Simulation summary

| Compound | Symmetry | Case | Functional | Computed VBM–CBM gap [eV] | lab value |
|---|---|---|---|---|---|
| In3GaSe2S2 | P3m1 | - | HSE | 1.33 | - |
| S1 Se3 Te1 Zn5 | Imm2, #44 | +1.5% biaxial strain in the (001) plane | GGA-PBEsol | 1.05 | - |
| KNbO3 | P4mm | - | GGA-PBE | 1.52 | - |
| Co1 Ge1 Ni1 Si1 | P21/m, #11 | +2% biaxial strain in the (010) plane, other dimensions held | GGA-PBE | 0.00 | - |
| Ca1 O5 Pb1 Te1 Ti2 | Amm2, #38 | - | HSEsol | 0.59 | - |
| Zn2SSe | P-4m2 | +2.4% biaxial strain in the (110) plane | GW (G₀W₀@PBEsol) | 2.17 | - |
| CsAgO | I4/mmm | - | WC | 1.43 | - |
| magnesium tin oxide MgSnO2 | P4mm, #99 | at 4 GPa | PBE0@PBE | 2.24 | - |
| CrVO4-type PVO4 | - | spins alternating (001) planes | HSE | 3.32 | - |
| rubidium vanadium oxide RbV2O5 | Pmmn, #59 | - | HSE | 1.24 | - |
| Ge1 Hf1 O8 Ti2 | P422, #89 | - | HSE | 1.66 | - |
| barium tin zirconium oxide BaSnZr2O6 | P4/mmm, #123 | on the lattice of PbSnZr2O6 | HSE06@PBE | 4.29 | - |
| TiWAs2 | Imm2 | +1% biaxial strain in the (010) plane, other dimensions held | HSEsol | 0.00 | - |
| yttrium gallium aluminum nitride YGaAl2N4 | P3m1, #156 | - | HSEsol | 3.15 | - |
| Ag3CuPd2Sn2 | Pm | - | vdW-DF-cx | 0.00 | - |
| B1 In2 N6 Sc3 | P3m1, #156 | - | GGA-PBEsol | 0.60 | - |
| ZnGa2S4 | I-4 | on the lattice of ZnGa2Se4 | HSE06@PBE | 2.92 | - |
| Al4 S1 Se1 Te2 | P3m1, #156 | - | PBEsol+D3(BJ) | 0.79 | - |
| magnesium zinc oxide Mg2Zn5O7 | Cm, #8 | -2.4% biaxial strain in the (001) plane | GGA-PBEsol | 1.23 | - |
| argutite (germanium(IV) oxide) | - | at 4 GPa | HSE06@PBE | 3.98 | GeO2 (rutile, P42/mnm) at ambient pressure: band gap 4.68 eV (10 K, optical absorption) |
| niobium ruthenium carbide Nb2RuC | P63/mmc, #194 | - | DFT-LDA | 0.00 | - |
| As1 B3 Ga3 N5 | P3m1, #156 | - | rSCAN | 0.00 | - |
| Pt2GeSi | Pm | on the lattice of Ni2GeSi | GGA-PBE | 0.00 | - |
| Hf3 S6 Se2 Ta1 | - | isolated sheet | GGA-PBE | 0.00 | - |
| PdNi3 | P4/mmm | -3.6% uniaxial strain along [110], other dimensions held | GGA-PBE | 0.00 | - |
| Br3 Cl3 Ge2 K2 | P-4m2, #115 | on the lattice of Rb2Ge2Cl3Br3 | DFT-LDA | 0.17 | - |
| anatase-type tin(IV) oxide | - | -4.5% biaxial strain in the (100) plane | r²SCAN | 2.83 | unstrained SnO2 (tetragonal, P42/mnm): band gap 3.6 eV |
| cadmium zinc sulfide CdZnS2 | P3m1, #156 | -0.5% biaxial strain in the (0001) plane | WC | 1.21 | - |
| Ti2Cl3I3 | Pm | +0.75% uniaxial strain along [010] | PBE+D3(BJ) | 0.00 | - |
| beta-Sn3N4 | P63/m | - | r2SCAN+D3(BJ) | 0.59 | Sn3N4 (γ, spinel, Fd-3m): band gap 1.6 eV (direct, approximate) |
| wurtzite cadmium monosulfide | - | - | GW (G₀W₀@PBE) | 2.04 | band gap 2.4 eV (295 K) |
| lithium nickel tungsten oxide Li2NiW2O8 | P-1, #2 | - | HSE | 4.04 | - |